Calculated properties

Compound  Symmetry  System  Functional  Remark  Result  observed
SnSiGeO6  P1, No. 1  -  PBE+D3(BJ)  doubtful: it includes the strain energy of another functional's geometry  formation energy from the elements -1.93 eV atom⁻¹  -
Re2C  P63/mmc  (10-10) surface, 5.0 Å film  PBE  -  theoretical band gap 0.00 eV  -
zinc-blende InSb  F-43m, No. 216  (110) surface, film thickness 4.6 Å  PBE  -  electron affinity 3.67 eV  electron affinity = 4.59 eV (single crystal, (110) face, photoelectric threshold minus gap)
pyrite-type RuTe2  -  Bi incorporated on the Ru sublattice (BiRu), substituted fraction x = 1/8  PET-OMat-S (machine-learned potential)  -  ΔE_sub 2.24 eV  -
SnGeSeTe  R3m  (11-20) surface, 6.3 Å film  revPBE  doubtful: it includes the strain energy of another functional's geometry  surface energy γ 0.31 J/m²  -
3C-SiC  -  (110) surface, 9.3 Å thick hydrogen-passivated film  PBE  -  surface energy γ relative to the bulk crystal and gas-phase H2 -0.108 J/m²  -
LuScOs4  P63mc  -  MS2  doubtful: it includes the strain energy of another functional's geometry  formation energy from the elements -0.31 eV atom⁻¹  -
BaAgO2 (barium silver oxide)  Cmcm, No. 63  -  PBE  -  average volume per atom 18.6 A^3/atom  -
W4Se7Te  P3m1, No. 156  -  LDA  -  theoretical width of the largest electronic gap close to EF 0.650 eV; theoretical energy gap between occupied and unoccupied states 0.650 eV  -
Mo2SBr2  Cmcm, No. 63  -  r2SCAN+D3(BJ)  -  a 17.40 angstrom; b lattice parameter 6.614 angstrom; lattice constant c 11.97 angstrom  a = 17.27, b = 6.58, c = 11.9 Å (single crystal, 297 K, single-crystal X-ray diffraction, on the paper's own axes)
LaAgW2O8 (lanthanum silver tungsten oxide)  C2/m, No. 12  -  SevenNet-0 (machine-learned potential)  -  average volume per atom 14.4 A^3/atom  -
γ-InSe  R3m, No. 160  2D slab, layer count 2  PBE+D3(BJ)  -  electron affinity 4.60 eV  InSe (layered, R3m): electron affinity = 4.45 eV (few layers)
BiSbSe3  -  2D slab  HSEsol  -  theoretical width of the largest electronic gap close to EF 1.076 eV; theoretical energy gap between occupied and unoccupied states 1.076 eV  -
GeSSe  P3m1, No. 156  2D slab, 1-layer  PBEsol0  doubtful  ionization potential (IP) 6.81 eV  -
A15 Mo3Ga  -  neutral Mo-site vacancy (VMo), 32-atom cell, Ga-rich growth conditions  PET-OMat-S (machine-learned potential)  -  defect formation enthalpy ΔHf 2.42 eV  -
intermetallic Fe4Co  I4/mmm, No. 139  (001) surface, film thickness 21.1 Å  LDA  doubtful: it includes the strain energy of another functional's geometry  surface energy γ 3.39 J/m²  -
Hf3CN2  Immm, No. 71  -  PBE  -  average distance from C to its 6 nearest neighbors 2.273 angstrom  -
SrSnN2  P4/nmm  (100) surface, 4.0 Å film  PBE  -  ionization potential (IP) 3.49 eV  -
B1 CdO  -  (001) surface, film thickness 11.7 Å  PBEsol  -  surface energy γ 0.68 J/m²  CdO (Fm-3m): mean surface energy = 0.5 J/m² (rough surface enthalpy from heat of dissolution of powder, heat of solution calorimetry)
CsCl-type CoAl  -  -  LDA  -  average volume per atom 10.8 A^3/atom  -
GeBiSbTe4  R3m, No. 160  2D slab, 1-layer  r2SCAN+rVV10  doubtful  ionization potential (IP) 5.13 eV  -
HfTiO4 (hafnium titanium oxide)  I-4m2, No. 119  (100) surface, film thickness 3.9 Å  PBEsol  -  surface energy γ 0.74 J/m²  -
LaIrGe3 (lanthanum iridium germanide)  I4mm, No. 107  (100) surface, film thickness 6.7 Å  PBE  -  density of states within about 0.2 eV of the Fermi energy 0.398 states/eV per atom  -
Hf3ZrGa2  Fmm2  -  PET-OMAD-S (machine-learned potential)  -  formation energy from the elements -0.46 eV atom⁻¹  -
VCoSi  Pnma  -  PBE  -  average volume per atom 12.1 A^3/atom  volume = 12.23 Å³/atom (293 K, diffraction)
3R-CuInO2  -  -  PBEsol  -  a 3.310 angstrom; lattice constant c 17.31 angstrom  a = 3.29, c = 17.39 Å (3-layer polytype, powder)
Hf3ZrO8 (hafnium zirconium oxide)  Amm2, No. 38  neutral Zr self-interstitial (Zr_i), 24-atom cell, chemical potentials of the pure elements  SevenNet-l3i5 (machine-learned potential)  -  defect formation enthalpy ΔHf 4.59 eV  -
Al2TeSe  -  S incorporated on the Se sublattice (SSe) in a sheet, substituted fraction x = 1/12  PBE  doubtful  electron affinity 3.63 eV  -
ferroelectric NaNO2  -  (110) surface, film thickness 6.1 Å  PBE  -  electron affinity 3.07 eV  -
MnZn4Se5 (manganese zinc selenide)  R3m, No. 160  -  r2SCAN  -  theoretical band gap 0.93 eV  -
antifluorite Mg2Ge  Fm-3m, No. 225  (111) surface, film thickness 7.3 Å  WC  doubtful: it includes the strain energy of another functional's geometry  surface energy γ 0.64 J/m²  -
α-BiFeO3  -  Si incorporated on the Bi sublattice (SiBi), substituted fraction x = 1/6  r2SCANh  -  theoretical energy gap between occupied and unoccupied states 1.244 eV; net spin magnetic moment per cell 1 Bohr magnetons; largest on-site spin moment 4.097 Bohr magnetons  -